Calculations on ordered Ga<sub>0.5</sub>Al<sub>0.5</sub>N (P4/mmm) (ε_[001] = -2%, uniaxial) with LDA (remark: without LO-TO splitting) yield a highest optical phonon frequency at Γ of 728 cm⁻¹.

With PET-OMat-S (machine-learned potential), we obtain for WGeSi (P4/nmm) (remark: without LO-TO splitting) a highest optical phonon frequency at Γ of 386 cm⁻¹.

With PET-MAD-S 1.6 (machine-learned potential), we obtain for TiSnC<sub>2</sub> (P-4m2) (remark: without LO-TO splitting) a highest optical phonon frequency at Γ of 618 cm⁻¹.

Calculations on Ti<sub>2</sub>PtAl (P3m1) with PET-MAD-S 1.6 (machine-learned potential) (remark: without LO-TO splitting) yield a highest optical phonon frequency at Γ of 328 cm⁻¹.

With PET-OMAD-S (machine-learned potential), we obtain for GaAl<sub>2</sub>N<sub>2</sub>As (I-4m2) (remark: without LO-TO splitting) a highest optical phonon frequency at Γ of 597 cm⁻¹.

With MACE-MPA-0 (machine-learned potential), we obtain for β′-CuZn ((111)-plane biaxial strain: +2%) (remark: without LO-TO splitting) a highest optical phonon frequency at Γ of 192 cm⁻¹.

With SevenNet-0 (machine-learned potential), we obtain for B<sub>2</sub>NP (I-42d) (remark: without LO-TO splitting) a highest optical phonon frequency at Γ of 904 cm⁻¹.

Experiment gives InP (zincblende, F-43m) at ambient pressure a highest zone-centre phonon of 308.2 cm⁻¹ (4.2 K, quoted from earlier work). Calculations on zinc-blende InP (F-43m) (at 4 GPa) with PBEsol (remark: without LO-TO splitting) yield a highest optical phonon frequency at Γ of 317 cm⁻¹.

With PBE, we obtain for B2 RuAl (2.5 GPa) (remark: without LO-TO splitting) a highest optical phonon frequency at Γ of 317 cm⁻¹.

Calculations on NaTlSe<sub>2</sub> (R-3m) with PBEsol (remark: without LO-TO splitting) yield a highest optical phonon frequency at Γ of 162 cm⁻¹.

With PBEsol, we obtain for LiBePS<sub>4</sub> (I-4) (remark: without LO-TO splitting) a highest optical phonon frequency at Γ of 575 cm⁻¹.

Calculations on MoSi2-type Ti<sub>2</sub>Pd (I4/mmm) (ε<sub>biax</sub> = +1.5% in the (001) plane, all other strains zero) with PBEsol (remark: without LO-TO splitting) yield a highest optical phonon frequency at Γ of 303 cm⁻¹.

In the lab, CsI (Pm-3m) shows a highest zone-centre phonon of 63.7 cm⁻¹ (give or take 1.7). With PBEsol, we obtain for rock-salt CsI (remark: without LO-TO splitting) a highest optical phonon frequency at Γ of 62 cm⁻¹.

With LDA, we obtain for GaAl<sub>2</sub>As<sub>2</sub>Sb (I-4m2) (remark: without LO-TO splitting) a highest optical phonon frequency at Γ of 371 cm⁻¹.

In experiments on AlN (F-43m), the highest zone-centre phonon is 646 cm⁻¹ (film, infrared spectroscopic ellipsometry). Calculations on w-AlN (1.5 GPa) with PBEsol (remark: without LO-TO splitting) yield a highest optical phonon frequency at Γ of 721 cm⁻¹.

In experiments on BP (zinc blende, F-43m), the highest zone-centre phonon is 794 cm⁻¹ (300 K, Raman scattering). With PBEsol, we obtain for wurtzite BP (P63mc) (remark: without LO-TO splitting) a highest optical phonon frequency at Γ of 807 cm⁻¹.

Calculations on Pb2Si (Fm-3m) with PBEsol (remark: without LO-TO splitting) yield a highest optical phonon frequency at Γ of 173 cm⁻¹.

With PBEsol, we obtain for ZrTi<sub>2</sub>C<sub>3</sub> (Immm) (remark: without LO-TO splitting) a highest optical phonon frequency at Γ of 665 cm⁻¹.

Calculations on CaCAs<sub>2</sub> (R-3m) with SevenNet-l3i5 (machine-learned potential) (remark: doubtful: it relaxed to a cell whose proportions differ from the given one's by over 8%; without LO-TO splitting) yield a highest optical phonon frequency at Γ of 924 cm⁻¹.

With PBEsol, we obtain for Al<sub>3</sub>P<sub>2</sub>N (Imm2) (remark: without LO-TO splitting) a highest optical phonon frequency at Γ of 656 cm⁻¹.

With PBEsol, we obtain for BeZnS2 (P3m1) (+2% uniaxial strain along [0001]) (remark: without LO-TO splitting) a highest optical phonon frequency at Γ of 546 cm⁻¹.

With PET-MAD-S 1.6+D3(BJ) (machine-learned potential), we obtain for BAlP<sub>2</sub> (P3m1) (remark: without LO-TO splitting) a highest optical phonon frequency at Γ of 706 cm⁻¹.

With PET-OMat-S (machine-learned potential), we obtain for ordered Hf<sub>0.5</sub>Ti<sub>1.5</sub>N (Amm2) (remark: without LO-TO splitting) a highest optical phonon frequency at Γ of 582 cm⁻¹.

Calculations on TaRe<sub>2</sub> (P-3m1) with PBEsol (remark: without LO-TO splitting) yield a highest optical phonon frequency at Γ of 196 cm⁻¹.

Experiment gives BeTe (F-43m) a highest zone-centre phonon of 461 cm⁻¹ (film, Raman scattering). With PBEsol, we obtain for zinc-blende BeTe ((110)-plane biaxial strain: +2.4%) (remark: without LO-TO splitting) a highest optical phonon frequency at Γ of 460 cm⁻¹.

With PET-OMAD-S (machine-learned potential), we obtain for gamma-TiAl (P4/mmm) (remark: without LO-TO splitting) a highest optical phonon frequency at Γ of 304 cm⁻¹.

With PBEsol, we obtain for Al<sub>3</sub>PAs<sub>2</sub> (I-4m2) (remark: without LO-TO splitting) a highest optical phonon frequency at Γ of 423 cm⁻¹.

Calculations on β-Cu<sub>3</sub>Sb with PBEsol (remark: without LO-TO splitting) yield a highest optical phonon frequency at Γ of 152 cm⁻¹.

Calculations on B2 ZnAu with PBEsol (remark: without LO-TO splitting) yield a highest optical phonon frequency at Γ of 144 cm⁻¹.

When PbS (Fm-3m) at ambient pressure is measured, the highest zone-centre phonon is 65.04 cm⁻¹ (300 K, zone-centre TO phonon). With PET-OMAD-S (machine-learned potential), we obtain for galena (PbS) (2 GPa) (remark: without LO-TO splitting) a highest optical phonon frequency at Γ of 95 cm⁻¹.

Calculations on AlB2-type ZrB2 (P6/mmm) with PET-OMAD-S (machine-learned potential) (remark: without LO-TO splitting) yield a highest optical phonon frequency at Γ of 740 cm⁻¹.

With r2SCAN, we obtain for Y<sub>2</sub>C (R-3m) (ε_[0001] = -3%, uniaxial) (remark: without LO-TO splitting) a highest optical phonon frequency at Γ of 400 cm⁻¹.